DFT results

At the HSE06@PBE level, the (100) surface of rutile HfO2 (P42/mnm) (12.0 Å film) shows a theoretical band gap of 5.93 eV. Measurements on bulk HfO2 (monoclinic, P21/c) find a band gap of 5.7 eV. According to RPBE, a neutral missing germanium atom (VGe) (site 3 of 4) in orthorhombic ordered Sn0.375Ge0.625 (No. 38) (32-atom cell) has a DOS near EF (about ±0.4 eV) of 0.263 states/eV per atom. According to DFT-LDA, a freestanding sheet of tetragonal CaF2I2Sn (No. 99) (1 layer) has an energy of cleavage of 0.17 J m-2. At the PBE+D3(BJ) level, a freestanding sheet of orthorhombic H3MnSn (No. 63) (1 layer) shows an energy of cleavage of 0.55 J m-2. According to PBE+D3(BJ), monoclinic GeP (No. 12) has a lattice parameter along the a axis of 14.47 Å, a b of 3.680 Å and a lattice constant c of 8.986 Å. Experiment gives it a = 15.14, b = 3.638, c = 9.19 Å (on the paper's own axes). At the DFT (PBEsol) level, the (100) surface of FeAlF5 (Immm) (3.6 Å film) shows a surface energy σ of 0.48 J m-2. According to DFT-LDA, antimony replacing tungsten (SbW) in hexagonal ordered W0.5Mo0.5S2 (No. 187) (1 in 4) (remark: doubtful: it includes the strain energy of another functional's geometry) has a ΔE_sub of 6.00 eV. According to r2SCAN meta-GGA, monoclinic ordered Al0.3In0.5Ga0.2As0.4Sb0.6 (No. 6) has an average distance d_avg from In to the 4 nearest atoms of 2.718 Å and an average distance d_avg from Al to the 4 nearest atoms of 2.611 Å. According to DFT-LDA, a neutral Se-on-Te antisite in a sheet of Sb2Se2Te (35-atom cell) has an out-of-plane distance between the outermost atoms of 6.912 Å, an average outward relaxation of the first-neighbor shell around the defect of -0.024 Å and a greatest distance moved by any host atom of 0.039 Å. According to LAK, lanthanum replacing yttrium (LaY) in tetragonal B2C2Y (No. 127) (1 in 8) (remark: doubtful: it includes the strain energy of another functional's geometry) has a ΔE_sub of 0.28 eV. At the PBE0@PBE level, a neutral Ge-on-Sn antisite in Sn2SiGeO8 (Immm) (24-atom cell) shows a theoretical widest band gap in the vicinity of the Fermi level of 3.799 eV and a theoretical E_gap (HOMO-LUMO) of 3.799 eV. According to r2SCAN meta-GGA, monoclinic N5Sc4Y (No. 12) has a V/N of 12.1 Å^3/atom. At the MACE-MPA-0 (machine-learned potential) level, Mg3Li2Au (P-3m1) shows an isotropic aggregate VS of 2.392 km/s and an elastic Debye temperature θD of 300.8 K. At the rVV10 level, hexagonal HfN (10-10) (No. 194) (5.5 Å film) (remark: doubtful) shows a DOS near EF (about ±0.2 eV) of 0.305 states/eV per atom. At the DFT (PBE) level, rhombohedral KNbO3 shows an average high-frequency dielectric constant of 5.130, a n_avg (long-wavelength limit, mean over directions) of 2.265 and a birefringence n∥ − n⊥ relative to the optic axis of -0.124. In experiments on KNbO3 (Amm2), the electronic permittivity is 4.69, the refractive index is 2.2 (single crystal, at 633 nm) and the size of the birefringence is 0.1478 (single crystal). At the DFT (PBE) level, YAlGe (Cmcm) shows a DOS near EF (about ±0.2 eV) of 0.276 states/eV per atom. According to DFT (PBE), orthorhombic Ge2NiPd (100) (No. 31) (3.6 Å film) has a vacuum work function of 4.81 eV. According to DFT (PBEsol), the (010) surface of TaNbP4 (Cm) (6.5 Å film) has a vacuum work function of 4.57 eV. At the DFT-LDA level, neutral interstitial oxygen (O(i)) in monoclinic O4PbW (No. 15) (24-atom cell) shows a greatest distance moved by any host atom of 1.018 Å. At the DFT (PBE) level, tetragonal CaO6SnSrTi (No. 82) shows an average high-frequency dielectric constant of 5.009. At the r2SCAN+rVV10 level, hafnium replacing scandium (HfSc) (site 1 of 2) in trigonal ordered Sc0.5Al0.5N (No. 164) (1 in 12) shows a ΔE_sub of 0.13 eV. According to DFT (PBEsol), a freestanding sheet of SSeZr has a valence band maximum below the vacuum level of 5.78 eV. At the DFT (PBE) level, the (001) surface of bcc Fe (Im-3m) (9.9 Å film) shows a magnetic moment of 2.53 μB/atom. At the DFT (PBE) level, cubic Ba3EuO4 (No. 221) shows a V/N of 20.5 Å^3/atom.